Calculated properties

orthorhombic Co₄Ni in Immm, #71, -1.6% equibiaxial strain in (100) | PET-OMat-S (machine-learned potential) | mean atomic volume: 10.6 Å3/atom
monoclinic Bi₃Sb₂Se₂ in C2/m, #12 | PBEsol | mean atomic volume: 31.1 Å3/atom
TiSSe4O12 in P-1 | MACE-MPA-0 (machine-learned potential) | mean atomic volume: 14.6 Å3/atom
Sc4AlSeS2 in P2/m | LDA | mean atomic volume: 18.1 Å3/atom
rhombohedral calcium uranate | PBEsol+U | mean atomic volume: 12.5 Å3/atom
tetragonal Ni₃Au₂Zn₃ in P4̄m2, #115, -0.75% uniaxial deformation along [001] | CHGNet 0.3.0 (machine-learned potential) | mean atomic volume: 13.8 Å3/atom
CdZn5S6 in R3 | r²SCAN | mean atomic volume: 20.5 Å3/atom
Y2ScZn6Al6 in Fmmm, +1.2% uniaxial strain along [001] | HSE06 | mean atomic volume: 18.3 Å3/atom
tetragonal CrV₃ in P4/nmm, #129 | SevenNet-l3i5 (machine-learned potential) | mean atomic volume: 12.9 Å3/atom
orthorhombic Nb₃W₆Ta₂Mo in Immm, #71, at a pressure of 4.5 GPa | HSE06 | mean atomic volume: 16.2 Å3/atom
rhombohedral Ga₄Al₃PAs₆ in R3m, #160 | PBEsol | mean atomic volume: 22.4 Å3/atom
K2PuCl6 in C2/m | r²SCAN | mean atomic volume: 30.3 Å3/atom [experiment: volume 31.14 Å³/atom (diffraction)]
BeCdHgS3 in P3m1 | HSE06 | mean atomic volume: 21.8 Å3/atom
tetragonal FeCu₁₂In₃ in P4/mmm, #123 | SevenNet-l3i5 (machine-learned potential) | mean atomic volume: 13.8 Å3/atom
monoclinic C₆H₆IP in P2₁/m, #11 | PET-MAD-S 1.6+D3(BJ) (machine-learned potential) | mean atomic volume: 13.3 Å3/atom
cubic Ta₃Ag in Pm3̄n, #223 | OFR2 | mean atomic volume: 17.4 Å3/atom
trigonal Ru₃MoN₂ in P3m1, #156 | MS1 | mean atomic volume: 11.2 Å3/atom
CdI2-type silicon disulfide | MACE-MPA-0+D3(BJ) (machine-learned potential) | mean atomic volume: 18.1 Å3/atom [experiment: SiS2 (I-42d): volume 21.34 Å³/atom (diffraction)]
rhombohedral CdHgZn₃Se₅ in R3m, #160 | PBEsol | mean atomic volume: 24.8 Å3/atom
Mo2TaV3C4 in P-3m1 | mBEEF | mean atomic volume: 11.3 Å3/atom
monoclinic Na₂Se₅ in C2/m, #12 | MACE-MPA-0 (machine-learned potential) | mean atomic volume: 26.6 Å3/atom
rhombohedral Hg₄SrAs₂ in R3̄m, #166 | r²SCAN | mean atomic volume: 25.5 Å3/atom
cubic Pd₃In₇ in Im3̄m, #229, +2.4% uniaxial deformation along [001] | r²SCAN | mean atomic volume: 21.8 Å3/atom
rhombohedral Pd₃Cu₂In₂ in R3̄m, #166, -1% equibiaxial strain in (0001) | r²SCAN | mean atomic volume: 15.6 Å3/atom
cesium silver bismuth bromide double perovskite | PET-MAD-S 1.6 (machine-learned potential) | mean atomic volume: 36.4 Å3/atom
POI3 in Pmn21, +0.5% uniaxial strain along [001] | HSE06+D3 | mean atomic volume: 41.1 Å3/atom
CO2 in Pbcn | r2SCAN+D3(BJ) | mean atomic volume: 14.3 Å3/atom [experiment: CO2 (Pa-3): volume 14.82 Å³/atom (150 K, diffraction)]
cubic BaYPd₄ in F4̄3m, #216 | r2SCAN-L | mean atomic volume: 20.4 Å3/atom
hexagonal Nb₃Hf₃GeSi₂ in P6̄2m, #189 | r²SCAN | mean atomic volume: 17.8 Å3/atom
rhombohedral In₄Al₃Sb₇ in R3m, #160, +1.5% equibiaxial strain in (0001) | r²SCAN | mean atomic volume: 33.4 Å3/atom
orthorhombic Ta₃ZnN in Cmcm, #63, at a pressure of 4 GPa | SevenNet-l3i5 (machine-learned potential) | mean atomic volume: 14.3 Å3/atom
rhombohedral Ca₄As₂HBr in R3m, #160, ordered R3m structure with 30% unlike-atom pairs | PBEsol | mean atomic volume: 25.0 Å3/atom